[DFT (PBEsol)] rokühnite (H4FeO2Cl2), -1.5% strain applied along the [001] axis: largest local magnetic moment (spin contribution) = 3.533 μ_B, uniaxial stress (tension positive) = -0.580 GPa
[DFT (PBEsol)] NaFeAlH6 in P312, +1.5% biaxial strain in the (0001) plane: calculated minimum direct band gap = 1.208 eV
[AK13] CuSc2AlO5 in P3m1: calculated band gap Eg = 0.62 eV
[DFT (PBEsol)] HfPt2NiGe2 in P-4m2: ρ = 13.36 g/cm3, mean nearest-neighbour distance = 2.587 Å, lattice parameter a = 3.784 Å, lattice constant c = 6.708 Å, mean bond length between the Pt site and its 9 nearest neighbours = 2.680 Å
[DFT (PBEsol)] inverse Heusler Fe2CoSi in F-43m, +3% biaxial strain in the (001) plane, other dimensions held: net magnetization = 1.24 μ_B/atom; vs experiment: unstrained Fe2CoSi (F-43m): saturation moment per atom 1.22 μB (polycrystal, 5 K, SQUID magnetometry at 5 T)
[DFT (r2SCAN)] Zn2CoFe5 in Pbam: net magnetization = 1.84 μ_B/atom
[DFT (PBEsol)] Co5PdFe2 in R3m: mean atomic volume = 11.3 Å³ per atom
[PBEsol+DMFT] Ni3CoFe in R3m, at 16 GPa: calculated band gap Eg = 0.00 eV
[DFT (r2SCAN)] Hg4CdZnS2Se4 in Cm, +4.5% (100) biaxial strain: longest center-to-vertex distance in the S coordination polyhedron = 2.638 Å, out-of-plane strain ε⊥ for the (100) orientation = -4.722 %
[PET-OMAD-S (machine-learned potential)] TaRb2SBr5 in I4mm: softest optical mode frequency at q = 0 (negative if unstable) = 13.99 cm^-1
[SevenNet-0 (machine-learned potential)] Si in P43212: elastic stiffness c44 = 19.00 GPa, ν_VRH = 0.325, empirically estimated Vickers hardness = 2.780 GPa, longitudinal acoustic velocity (polycrystalline average) = 5.309 km s⁻¹, shear sound speed (polycrystalline) = 2.702 km s⁻¹, elastic Debye temperature θD = 340.9 K; vs experiment: Si (Fd-3m): Poisson's ratio 0.23 (substrate), microindentation hardness 1150 kgf/mm², longitudinal speed of sound 8430 m/s, transverse speed of sound 5.4 km/s; Si (diamond, Fd-3m): Debye temperature 645 K (300 K)
[sX-LDA] Ir5Au in P4/mmm: calculated band gap Eg = 0.00 eV
[r2SCAN+rVV10] α-oxygen (O) (remark: doubtful: a reported test of magnetic order or of stability may not show what is said of it): net magnetization = 1.00 μ_B/atom
[DFT (PBEsol)] ScCuHf2N4 in Cmcm (remark: doubtful: the gap is so narrow that the bands may be inverted): hole effective mass (harmonic mean over directions) = 0.671 m₀
[DFT (LDA)] CdSn4S4Te in I4/m (remark: doubtful: it includes the strain energy of another functional's geometry): formation energy from the elements = -0.47 eV/atom
[MS2] Sr2RuAlSe6 in Fm-3m: net magnetization = 0.25 μ_B/atom
[HSE06+D3] SiBr4 in C2/c: mean atomic volume = 37.8 Å³ per atom; vs experiment: SiBr4 (P21/c): volume 33.91 Å³/atom (147 K, diffraction)
[DFT (r2SCAN)] LiPt3Sr2Sb4 in P-4m2: mean atomic volume = 23.6 Å³ per atom
[LAK] tausonite (TiSrO3): threshold energy for strong absorption (10 per micrometer) = 3.213 eV, R(589 nm) = 17.89 %, index of refraction at 589 nm = 2.466, optical extinction coefficient at a wavelength of 589 nm = 0.000, index of refraction at 193 nm = 1.636, optical extinction coefficient at a wavelength of 193 nm = 0.769; vs experiment: refractive index 2.38 (cubic perovskite, at 633 nm, 298 K)
[DFT (PBEsol)] Pb2GeO4 in I4/mmm: 50th-percentile optical transition energy = 5.630 eV
[TASK] SrZrSO6 in P312: average electron effective mass = 0.82 m₀
[PET-OMat-S (machine-learned potential)] Co4Ir2MoW in Amm2: mean atomic volume = 12.8 Å³ per atom
[rev-vdW-DF2] wurtzite GaSb: mean atomic volume = 30.1 Å³ per atom
[AM05] Sb in P63/mmc: electronic DOS in a window of about ±0.2 eV centered on the Fermi energy = 0.661 states/eV per atom, Fermi velocity averaged over the Fermi surface = 11.30 10⁵ m/s